Simulation summary

Calculations on intermetallic YNiRhGa2 (#129) with r2SCAN meta-GGA yield a reflectivity at 450 nm of 52 %, a reflectivity at 550 nm of 56 %, a reflectivity at 633 nm of 61 % and a reflectivity at 650 nm of 61 %.

Calculations on ClGeI2K (#11) with r2SCAN+rVV10 yield a per-atom electron population of the occupied K(3p) states of 6.0, a normalized first moment of the occupied K 3p projected density of states about the VBM of -13.14 eV, a per-atom electron population of the occupied Ge(4s) states of 1.9, a normalized first moment of the occupied Ge 4s projected density of states about the VBM of -6.14 eV, a per-atom electron population of the occupied Ge(4p) states of 1.8 and a per-atom electron population of the occupied I(5p) states of 5.4.

Calculations on the yttrium bismuth sulfide Y2BiS (#166) with r2SCAN+rVV10 yield an average net Bader charge per Y atom of 1.70 e, an average net Bader charge per Bi atom of -1.69 e and an average net Bader charge per S atom of -1.71 e.

With r2SCAN meta-GGA, we obtain for FrO8P2Ta (#12) an average electron effective mass of 1.50 mₑ.

With r2SCAN meta-GGA, we obtain for the iron boride FeB2 (#194) a V/N of 7.6 A^3/atom. When FeB2 (P6/mmm) is measured, the volume is 8.12 Å³/atom (diffraction).

Calculations on the rubidium sodium plutonium fluoride RbNa2PuF6 (#146) with r2SCAN shifted to the HSE06 gap yield a n(0) of 1.44, a clamped-ion dielectric permittivity ε(∞) of 2.08, a RI at 589 nm of 1.45, an optical anisotropy Δn in the long-wavelength limit of 0.010, a Δn at 589 nm of 0.011 and an Abbe's number of 73.

Calculations on Tl4Ta2Se11 (P-1) with r2SCAN+rVV10 yield a calculated minimum vertical gap between the valence and conduction bands of 1.25 eV and a calculated band gap with SOC of 1.16 eV.

Calculations on the sodium plutonium tin chloride NaPuSn2Cl8 (#2) with r2SCAN+rVV10 shifted to the HSE06 gap yield a n(0) of 1.84, a clamped-ion dielectric permittivity ε(∞) of 3.37, a RI at 589 nm of 1.87, an optical anisotropy Δn in the long-wavelength limit of 0.053, a Δn at 589 nm of 0.058 and an Abbe's number of 32.

Calculations on the barium cerium iridium oxide Ba4CeIr3O12 (#12) with r2SCAN meta-GGA yield a D(EF) with spin-orbit interaction of 0.41 per eV per atom.

With r2SCAN+rVV10, we obtain for the strontium lanthanum indium oxide Sr2LaInO (#123) a magnitude of CQ(La) of 35.0 MHz, a highest ν_NQR(La) of 7.51 MHz, a zz component of the In electric-field-gradient tensor in its principal axis system of -0.52 ×10²¹ V/m², an asymmetry parameter of the electric field gradient at In of 0.00, a magnitude of CQ(In) of 9.70 MHz and a highest ν_NQR(In) of 1.62 MHz.

With HSE06 hybrid DFT, we obtain for the gold gallium telluride AuGaTe2 (#33) a calculated minimum vertical gap between the valence and conduction bands of 0.46 eV, a calculated band gap with SOC of 0.25 eV and a calculated smallest direct gap including spin–orbit coupling (SOC) of 0.25 eV.

With r2SCAN+U, we obtain for the barium cobalt fluoride Ba2CoF6 (#12) an average net Bader charge per Ba atom of 1.73 e, an average net Bader charge per Co atom of 1.48 e and an average net Bader charge per F atom of -0.82 e.

With r2SCAN meta-GGA, we obtain for intermetallic Ca8Au2Zn (#8) a DOS at the Fermi level of 0.68 per eV per atom.

With r2SCAN+U shifted to the HSE06 gap, we obtain for MnO12Sb4 (#1) a direct absorption onset at α = 1 μm⁻¹ of 3.18 eV, a calculated offset of the absorption onset above the band gap of 0.20 eV, a direct absorption onset at α = 10 μm⁻¹ of 3.96 eV, an optical absorption coefficient for vertical transitions at a wavelength of 589 nm of 0.00 per μm and a limiting efficiency of a 0.5-micrometre-thick solar cell based on the direct absorption spectrum of 3.0 %.

With r2SCAN+rVV10, we obtain for ordered In0.5Al0.5Te (#122) a nearest-neighbour bond length d(Al–Te) of 2.62 Å and a nearest-neighbour bond length d(In–Te) of 3.35 Å.

Calculations on the potassium silver indium fluoride K2AgIn3F12 (#166) with r2SCAN meta-GGA yield a nearest-neighbour bond length d(In–F) of 2.02 Å, a nearest-neighbour bond length d(Ag–F) of 2.59 Å and a nearest-neighbour bond length d(K–F) of 2.62 Å.

With r2SCAN meta-GGA, we obtain for Hf5Ga2Bi (I4/mcm) a V/N of 20.4 A^3/atom.

Calculations on Ba2FHI2 (#115) with r2SCAN+rVV10 yield a V/N of 28.4 A^3/atom.

Calculations on intermetallic Y2AgAu4Ga3 (#115) with r2SCAN meta-GGA yield a D(EF) with spin-orbit interaction of 0.48 per eV per atom.

Calculations on the rubidium lithium rhenium bromide RbLiReBr6 (#163) with HSE06 hybrid DFT yield a calculated band-gap energy of 2.85 eV.

With r2SCAN meta-GGA, we obtain for intermetallic Mg3Ni2PtIn3 (#189) an imaginary part of the interband dielectric function at 3 eV of 19 and an imaginary part of the interband dielectric function at 5 eV of 5.2.

Calculations on intermetallic Y3Mg3NiPt2 (#189) with r2SCAN meta-GGA yield a D(EF) with spin-orbit interaction of 0.79 per eV per atom and an atomization energy per atom with SOC of 4.33 eV per atom.

With r2SCAN meta-GGA, we obtain for intermetallic FeRhIrAl (#216) a magnetic polarization J of 1.01 T and a spin polarization at the Fermi level of -51 %.

With r2SCAN+rVV10, we obtain for Ti5P2Te4 (R-3m) a nearest-neighbour bond length d(Ti–P) of 2.45 Å and a nearest-neighbour bond length d(Ti–Te) of 2.76 Å.